With DFT (LDA), we obtain for MoSi2-type Au2Al(1 1 0) surface (slab thickness = 4.7 Å) a mean NN distance of 2.713 angstrom, a slab thickness between the outermost nuclei of 2.493 angstrom and a minimum distance between any two atoms of 2.713 angstrom. Calculations on the neutral Hf_Zr defect in ordered Hf0.5Zr0.5 (No. 166) (32-atom cell, Zr-rich growth conditions) with DFT-PBEsol yield a formation enthalpy of -0.09 eV. Calculations on a free-standing 2D crystal of InGaSSe with hybrid DFT (HSE06) yield a calculated widest band gap in the vicinity of the Fermi level of 2.926 eV and a calculated highest occupied to lowest unoccupied eigenvalue gap of 2.926 eV. With mBJ, we obtain for the neutral Zn_Mg defect (site 2 of 2) in MgZn2O3 (No. 156) (36 atoms/cell) a calculated widest band gap in the vicinity of the Fermi level of 2.861 eV and a calculated highest occupied to lowest unoccupied eigenvalue gap of 2.861 eV. Experimentally, MgZn2O3 (alloy, P63mc) has a band gap of 3.99 eV (film, optical transmission).